DFT results

* KP3 [I4/mcm, tetragonal]: hybrid DFT (HSE06) (remark: doubtful: it includes the strain energy of another functional's geometry) formation energy 0.15 eV per atom
* MgCdSe2 [I41/amd]: vdW-DF2 formation energy -0.87 eV per atom
* AlLiSe2 [I4/mcm, tetragonal]: DFT (r2SCAN) formation energy -1.12 eV per atom
* CMo2NTa2 [Pm, monoclinic]: DFT-PBEsol formation energy -0.52 eV per atom
* O3TiZn [P-1, triclinic]: DFT (r2SCAN) formation energy -2.53 eV per atom; vs experiment: O3TiZn (R-3): formation enthalpy -309.1 kcal/mol (298 K)
* ordered AlP0.25As0.5Sb0.25 [P-42m, tetragonal]: DFT (LDA) formation energy -0.39 eV per atom
* Al2N4ScY [C2/m, monoclinic]: DFT (r2SCAN) formation energy -1.62 eV per atom
* AuClI2Rb4 [P2/m, monoclinic]: WC (remark: doubtful: it includes the strain energy of another functional's geometry) formation energy -1.31 eV per atom
* ordered Mg0.8Zn0.2S0.4Te0.4Se0.2 [Cm, monoclinic]: BEEF-vdW formation energy -1.08 eV per atom
* CdPdRhZn [F-43m, cubic]: PET-OMAD-S (machine-learned potential) formation energy -0.35 eV per atom
* Au5Ca [P6/mmm, hexagonal]: DFT-PBEsol formation energy -0.40 eV per atom
* SrPdP [P-6m2]: DFT-PBEsol formation energy -1.04 eV per atom
* ordered NbTe0.5Se1.5 [P3m1, trigonal]: HSE06+D3(BJ) formation energy -0.86 eV per atom
* Pd5Ta [C2/m, monoclinic]: r2SCAN+rVV10 formation energy -0.41 eV per atom
* BeMg3S3Se [R3m, rhombohedral]: DFT (LDA) formation energy -1.26 eV per atom
* BMg2 [R-3m, rhombohedral]: PET-OMAD-S (machine-learned potential) formation energy -0.07 eV per atom
* In4NiPd3 [Im-3m, cubic]: SCAN (remark: doubtful: it includes the strain energy of another functional's geometry) formation energy -0.41 eV per atom
* ScVB4 [P6/mmm]: PET-OMAD-S (machine-learned potential) formation energy -0.87 eV per atom
* AgAl2B6 [P6/mmm, hexagonal]: DFT (r2SCAN) formation energy 0.22 eV per atom
* CrCu3 [Pm-3m, cubic]: WC (remark: not the ground state; doubtful: it includes the strain energy of another functional's geometry) formation energy 0.25 eV per atom
* Al3BP3Sb [P3m1, trigonal]: hybrid DFT (HSE06) formation energy -0.19 eV per atom
* F6HgSi [R-3, rhombohedral]: hybrid DFT (HSE06) formation energy -2.65 eV per atom
* Hf3TaC4 [Pmmm]: DFT (r2SCAN) formation energy -1.07 eV per atom
* TaZn3Zr4 [P4/mmm, tetragonal]: DFT (LDA) (remark: doubtful: it includes the strain energy of another functional's geometry) formation energy -0.19 eV per atom
* ordered Rb0.5Cs0.5HgAs [P-3m1, trigonal]: hybrid DFT (HSE06) formation energy -0.42 eV per atom
* BaSi [Cmcm, orthorhombic]: MS-B86bl formation energy -0.43 eV per atom; vs experiment: formation enthalpy -100.2 kJ/mol, or -0.5193 eV/atom (powder, Knudsen effusion vapour pressures)
* Pt4Si3Ge [Pm]: DFT (LDA) (remark: doubtful: it includes the strain energy of another functional's geometry) formation energy -0.65 eV per atom
* SiZr3 [I4/mmm, tetragonal]: SevenNet-0 (machine-learned potential) formation energy -0.29 eV per atom; vs experiment: SiZr3 (P42/n): formation enthalpy -52 kcal/mol, or -0.564 eV/atom (single crystal, 298.15 K)
* HgPb3S2Te2 [P3m1, trigonal]: optB88-vdW (remark: doubtful: it includes the strain energy of another functional's geometry) formation energy -0.29 eV per atom
* CuHfIn [P63mc, hexagonal]: DFT (LDA) (remark: doubtful: it includes the strain energy of another functional's geometry) formation energy -0.22 eV per atom
* Ga3O14Si2TaZn3 [P321, trigonal]: DFT (LDA) (remark: doubtful: it includes the strain energy of another functional's geometry) formation energy -2.47 eV per atom
* GeSiTa [P4/mmm, tetragonal]: hybrid DFT (HSE06) (remark: doubtful: it includes the strain energy of another functional's geometry) formation energy -0.32 eV per atom